DFT results

1. ZrNbO4 (zirconium niobium oxide) (R-3m): SevenNet-l3i5 (machine-learned potential) isotropic shear modulus μ (Hill approximation) 68.62 GPa, E_Hill 188.4 GPa, c11 330.1 GPa, c12 187.1 GPa, c13 219.4 GPa, c33 309.5 GPa
2. La2W2C3 (lanthanum tungsten carbide) (C2/m): DFT (PBEsol) E_form -0.18 eV per atom
3. In2Ti2O7 (C2/m), +1% biaxial strain in the (001) plane: SevenNet-l3i5 (machine-learned potential) E(ε) − E(0) 1.510 meV atom⁻¹, mean in-plane stress σ_∥ (positive = tensile) 1.692 GPa
4. MoCo5Pt6 intermetallic (Immm), under 4 GPa pressure: DFT (PBEsol) N(E) within ~0.4 eV of E_F 1.133 states/eV per atom, near-E_F spin polarization -51.59 %, largest local magnetic moment (spin contribution) 1.825 μ_B
5. Li4CuBr5 (lithium copper bromide) (R3m): DFT (r2SCAN) atomic volume 24.2 A^3/atom
6. C4H9NO2Se (P-1): rVV10 atomic volume 9.0 A^3/atom
7. wurtzstannite Cu2HgGeS4, under 4 GPa pressure: hybrid DFT (HSE06) atomic volume 19.2 A^3/atom; vs expt.: Cu2HgGeS4 (I-42m) at ambient pressure: volume = 19.84 Å³/atom (diffraction)
8. Ga5AlP2As4 (Pmm2): PET-MAD-S 1.6 (machine-learned potential) E_form -0.49 eV per atom
9. NiZnSi6N6 (Fm-3m): hybrid DFT (HSE06) calculated direct gap E_g,dir 1.455 eV, directionally averaged hole effective mass (harmonic mean) 1.085 mₑ
10. ordered CdSe0.2Te0.8 (I-4): DFT (PBEsol) c13 37.77 GPa, c33 54.77 GPa, c44 19.95 GPa, isotropic Poisson ratio (VRH) 0.353, longitudinal wave speed c_L in a polycrystal 3.278 km s⁻¹, polycrystalline transverse sound velocity 1.564 km s⁻¹
11. ordered Ba0.5Sr0.5ZrO3 (R3m): rigid-ion Morse (force field) (remark: doubtful; without LO-TO splitting) ω_max(Γ) 953 1/cm
12. NiCo2 intermetallic (Fd-3m): MACE-MPA-0 (machine-learned potential) E_form 0.24 eV per atom
13. Pb2CdO3 (lead cadmium oxide) (I4/mmm): hybrid DFT (HSE06) calculated direct gap E_g,dir 2.056 eV, directionally averaged hole effective mass (harmonic mean) 0.526 mₑ
14. Ca2Co3P (calcium cobalt phosphide) (R-3m): PET-OMat-S (machine-learned potential) lowest zone-centre optic mode frequency (negative when imaginary) -107.2 1/cm
15. CeCu2Sn2 intermetallic (I4/mmm): hybrid DFT (HSE06) magnetization M 0.20 μB per atom
16. NbMoTi4Si2C8 (Pm): DFT (r2SCAN) N(E) within ~0.4 eV of E_F 0.336 states/eV per atom
17. ScAlO3 (scandium aluminum oxide) (R-3c): MACE-MPA-0+D3(BJ) (machine-learned potential) E_form -3.43 eV per atom
18. CoZnAl2 (Cmcm): DFT (r2SCAN) E_form -0.20 eV per atom
19. Zr5Zn4Al intermetallic (P4/mmm): HSE12s (remark: doubtful: it relaxed to a cell whose proportions differ from the given one's by over 8%) calculated E_gap 0.00 eV
20. Ni3GeS4 (Pmm2): DFT (r2SCAN) N(E) within ~0.2 eV of E_F 0.740 states/eV per atom
21. NbW2Al intermetallic (P4/mmm), P4/mmm atomic arrangement with 33% mixed pairs: r2SCAN+SOC atomic volume 16.2 A^3/atom
22. Sn2ZrGe3Se12 (P1): DFT (PBEsol) E_form -0.34 eV per atom
23. Ba3Te2O9 (R-3m): PET-OMat-S (machine-learned potential) bulk modulus B_0 80 GPa
24. W2TiS6 (tungsten titanium sulfide) (P-6m2): HSE06+D3(BJ) calculated E_gap 0.00 eV